{"formula": "silver nitrite", "sg": "Imm2", "case": "nanosheet, N = 2 layers", "xc": "HSE06@PBE", "computed bandgap [eV]": 2.54}
{"formula": "Hf8C5", "sg": "R-3m", "case": "Zr substituting for Hf (3-fold site), 1 in 16", "xc": "GGA-PBE", "electronic density of states near the Fermi level (within about 0.4 eV) [states/eV per atom]": 0.409}
{"formula": "Mg5ZnO6", "sg": "Cmmm", "case": "(010) surface, 6.3 Å film", "xc": "GGA-PBEsol", "IP [eV]": 4.41}
{"formula": "monoclinic indium tantalate", "experiment": "a = 4.826, b = 5.775, c = 5.155 Å (wolframite, powder XRD, on the paper's own axes)", "xc": "r²SCAN", "unit cell dimension a [angstrom]": 4.843, "lattice constant b [angstrom]": 5.800, "c [angstrom]": 5.168}